{"formula": "Al6PAs3Sb2", "sg": "Pmm2", "case": "neutral vacant Sb site (Va_Sb) (site 1 of 2), 24-atom supercell, referenced to the pure elements", "xc": "SCAN", "remark": "doubtful: it includes the strain energy of another functional's geometry", "formation energy [eV]": 3.18}
{"formula": "sudburyite (PdSb)", "sg": "P63/mmc", "case": "(10-10) surface, 10.5 Å film", "xc": "LDA", "mean distance to the nearest neighbour [Å]": 2.665, "distance between the film's outermost nuclei [Å]": 8.998, "shortest distance between two atoms [Å]": 2.649}
{"formula": "Li3Bi (0001) surface", "sg": "P63/mmc", "case": "4.2 Å thick film", "xc": "HSE", "ionization energy [eV]": 3.26, "expt.": "Li3Bi (Fm-3m): ionisation energy = 3.6 eV (photoemissive threshold)"}
{"formula": "3C-SiC", "sg": "F-43m", "case": "P substituting for Si, 1 in 16", "xc": "GGA-PBE", "substitution energy [eV]": 1.45}
{"formula": "MoSeS", "sg": "C2/m", "xc": "HSE06@PBE", "calculated widest gap near the Fermi level [eV]": 1.242, "calculated gap between filled and empty levels [eV]": 1.242, "expt.": "MoSeS (P3m1): optical gap = 1.68 eV (film, 1 layer, photoluminescence)"}
{"formula": "ZrO2 (100) surface", "sg": "C2/m", "case": "19.0 Å thick film", "xc": "r²SCAN", "ionization energy [eV]": 7.31}
{"formula": "InGa7Se8", "sg": "Pm", "xc": "PET-MAD-S 1.6+D3(BJ) (machine-learned potential)", "shear modulus (Hill average) [GPa]": 19.00, "Young's modulus (Hill average) [GPa]": 47.65, "Poisson's ratio (Hill average)": 0.254}
{"formula": "InGaSe2", "sg": "P3m1", "case": "sheet, 1 layer", "xc": "LDA", "mean electron effective mass [m_e]": 0.15}
{"formula": "LiBiSeTe (100) surface", "sg": "Pmn21", "case": "6.7 Å thick film", "xc": "r²SCAN", "calculated smallest direct gap [eV]": 0.875}
{"formula": "Ru", "sg": "Fm-3m", "case": "(111) surface, 4.4 Å film", "xc": "GGA-PBEsol", "work function [eV]": 5.13, "expt.": "Ru (P63/mmc): work function = 4.66 eV"}
{"formula": "Cu2SO4", "sg": "Fddd", "case": "two-dimensional crystal, 2-layer stack", "xc": "rVV10", "cleavage energy [J/m2]": 0.52}
{"formula": "SrAlGe", "sg": "P-6m2", "case": "(11-20) surface, 6.5 Å film", "xc": "LDA", "remark": "doubtful: it includes the strain energy of another functional's geometry", "surface energy [J/m2]": 0.98}
{"formula": "LaAuSb2 (100) surface", "sg": "P4/nmm", "case": "6.6 Å thick film", "xc": "LDA", "remark": "doubtful", "density of states within about 0.2 eV of the Fermi level [states/eV per atom]": 0.520}
{"formula": "SrBiO2Cl", "sg": "Cmcm", "xc": "GGA-PBEsol", "calculated smallest direct gap [eV]": 3.475, "expt.": "band gap = 3.5 eV (powder)"}
{"formula": "ZrTaIr2Si2", "sg": "Pmn21", "case": "neutral vacant Ir site (Va_Ir) (site 2 of 2), 24-atom supercell, referenced to the pure elements", "xc": "GGA-PBE", "formation energy [eV]": 2.90}
{"formula": "Cd2HgTe3", "sg": "I-4m2", "xc": "r²SCANh", "calculated widest gap near the Fermi level [eV]": 1.185, "calculated gap between filled and empty levels [eV]": 1.185}
{"formula": "cubic diamond (C)", "case": "(111) face, slab thickness 22.6 Å, H-passivated", "xc": "non-SCC DFTB+LJ (tight binding)", "calculated band gap [eV]": 7.75, "expt.": "bulk C (diamond, Fd-3m): band gap = 5.5 eV (300 K)"}
{"formula": "Pt3S2Se4", "sg": "P-3m1", "case": "neutral antisite S on the Se sublattice (S_Se) (site 2 of 2), periodic cell with 36 atoms", "xc": "optB88-vdW", "density of states within about 0.4 eV of the Fermi level [states/eV per atom]": 0.205}
{"formula": "NiZnSb", "sg": "F-43m", "case": "(110) surface, 10.3 Å film", "xc": "GGA-PBE", "remark": "doubtful: it includes the strain energy of another functional's geometry", "surface energy [J/m2]": 1.02}
{"formula": "VP2O7", "sg": "P21", "xc": "GGA-PBE", "largest spin moment on one atom [μB]": 0.792}
{"formula": "Pb2ZrGeO6", "sg": "I4mm", "case": "N substituting for O (site 3 of 3), 16.7% N", "xc": "GGA-PBEsol", "remark": "doubtful: the moment doesn't fit the electron count, so bands are partly filled on this k-mesh", "net spin moment of the cell [μB]": 0.667, "largest spin moment on one atom [μB]": 0.196}
{"formula": "WGeSi (001) surface", "sg": "Cmcm", "case": "9.2 Å thick film", "xc": "r²SCAN", "density of states within about 0.2 eV of the Fermi level [states/eV per atom]": 0.561}
{"formula": "fluorite-type CoSi2", "xc": "PET-OMat-S (machine-learned potential)", "volume [Å³/atom]": 12.8, "expt.": "volume = 12.87 Å³/atom (diffraction)"}
{"formula": "tetragonal NiZn", "xc": "PW91", "density of states within about 0.2 eV of the Fermi level [states/eV per atom]": 0.295}
{"formula": "Ag2CuSn", "sg": "Pmn21", "case": "In substituting for Sn, 1 in 8", "xc": "r²SCAN", "density of states within about 0.4 eV of the Fermi level [states/eV per atom]": 0.257}
{"formula": "GeSc2SeTe3", "sg": "Imm2", "xc": "LDA", "calculated band gap [eV]": 0.23}
{"formula": "Hf2ZrSe5Te", "sg": "P3m1", "case": "I substituting for Te (I_Te), site fraction 1/4", "xc": "PBE+D3(BJ)", "remark": "doubtful", "density of states within about 0.4 eV of the Fermi level [states/eV per atom]": 0.180}
{"formula": "diamond cubic Si (111) surface", "case": "slab thickness 12.6 Å, H-passivated", "xc": "r²SCAN", "electron affinity [eV]": 3.71}
{"formula": "Li2O", "sg": "Fm-3m", "case": "(110) surface, 8.2 Å film", "xc": "SevenNet-l3i5 (machine-learned potential)", "surface energy [J/m2]": 0.91}
{"formula": "Ag2Ta8O21", "sg": "C2/m", "case": "neutral vacant Ta site (Va_Ta) (site 1 of 4), periodic cell with 31 atoms", "xc": "GGA-PBEsol", "calculated gap between filled and empty levels [eV]": 0.000}
{"formula": "α-quartz SiO2 (0001) surface", "sg": "P3221", "case": "7.3 Å thick film", "xc": "PBE+D3(BJ)", "ionization energy [eV]": 8.47, "expt.": "SiO2 (amorphous): ionisation energy = 9.4 eV"}
{"formula": "SiGe5N8", "sg": "I-4", "xc": "GGA-PBEsol", "longitudinal speed of sound in a polycrystal [km/s]": 8.004, "transverse speed of sound in a polycrystal [km/s]": 4.448, "elastic Debye temperature [K]": 663.4}